HSE06 gives Na2MgSiO4 [Pc] an electronic part of the relative permittivity (εel) of 2.34, a lowest optical phonon frequency at Γ of 118 cm-1 and a highest optical phonon frequency for q → 0 including the nonanalytic term of 1003 cm-1.
PBE0 gives Sr4CaO5 [I4/m] an electronic part of the relative permittivity (εel) of 3.35, a lowest optical phonon frequency at Γ of 129 cm-1 and a highest optical phonon frequency for q → 0 including the nonanalytic term of 498 cm-1.
r2SCAN gives orthorhombic SiAs2 [Pbam] an electronic part of the relative permittivity (εel) of 10.25.
r2SCAN0 gives LiF [Fm-3m] an electronic part of the relative permittivity (εel) of 1.94, a lowest optical phonon frequency at Γ of 327 cm-1 and a highest optical phonon frequency for q → 0 including the nonanalytic term of 677 cm-1. When it is measured, the electronic permittivity is 1.96.
r2SCANh gives TlPbCuAs2S5 [P-1] an electronic part of the relative permittivity (εel) of 7.48, a lowest optical phonon frequency at Γ of 21 cm-1 and a highest optical phonon frequency for q → 0 including the nonanalytic term of 391 cm-1.
r2SCAN gives zinc-blende magnesium monosulfide an electronic part of the relative permittivity (εel) of 3.76. As measured, MgS (rock-salt, Fm-3m) has an electronic permittivity of 5.11.
r2SCAN gives RbNaO [P4/nmm] an electronic part of the relative permittivity (εel) of 3.11, a lowest optical phonon frequency at Γ of 80 cm-1, a highest optical phonon frequency for q → 0 including the nonanalytic term of 395 cm-1, a frequency of the softest polar mode of 80 cm-1 and a birefringence Δn at zero frequency of 0.428.
r2SCAN gives Cu2GeTeS2 [Imm2] an electronic part of the relative permittivity (εel) of 11.92, a lowest optical phonon frequency at Γ of 67 cm-1, a highest optical phonon frequency for q → 0 including the nonanalytic term of 382 cm-1 and a mean polar phonon frequency of 195 cm-1.
HSE06 gives ordered MgSe0.5S0.5 [Pna2_1] an electronic part of the relative permittivity (εel) of 3.98, a lowest optical phonon frequency at Γ of 67 cm-1 and a highest optical phonon frequency for q → 0 including the nonanalytic term of 401 cm-1.
B3LYP gives mullite-type Al5O6(BO3) an electronic part of the relative permittivity (εel) of 2.52, a lowest optical phonon frequency at Γ of 120 cm-1 and a highest optical phonon frequency for q → 0 including the nonanalytic term of 1423 cm-1.
r2SCANh gives TiTaSbO6 [P-1] an electronic part of the relative permittivity (εel) of 5.31, a lowest optical phonon frequency at Γ of 72 cm-1 and a highest optical phonon frequency for q → 0 including the nonanalytic term of 914 cm-1.
B3LYP predicts that cubic perovskite potassium metaniobate has an electronic part of the relative permittivity (εel) of 5.30, a lowest optical phonon frequency at Γ of -258 cm-1 and a highest optical phonon frequency for q → 0 including the nonanalytic term of 783 cm-1. As measured, it has an electronic permittivity of 4.69.
r2SCAN gives CsNbSBr4 [C2] an electronic part of the relative permittivity (εel) of 3.70, a lowest optical phonon frequency at Γ of 38 cm-1 and a highest optical phonon frequency for q → 0 including the nonanalytic term of 544 cm-1.
LDA predicts that magnesium metaborate (MgB2O4) [C2/c] has an electronic part of the relative permittivity (εel) of 3.01, a lowest optical phonon frequency at Γ of 233 cm-1, a highest optical phonon frequency for q → 0 including the nonanalytic term of 1297 cm-1, a total hyperbolic bandwidth of 528 cm-1 and a frequency of the softest polar mode of 279 cm-1.
HSE06, on the structure from r2SCAN gives Ba3IrO6 [C2/m] an electronic part of the relative permittivity (εel) of 4.78.
HSEsol gives Ca3MgSe4 [P4/mmm] an electronic part of the relative permittivity (εel) of 5.36, a lowest optical phonon frequency at Γ of 59 cm-1 and a highest optical phonon frequency for q → 0 including the nonanalytic term of 292 cm-1.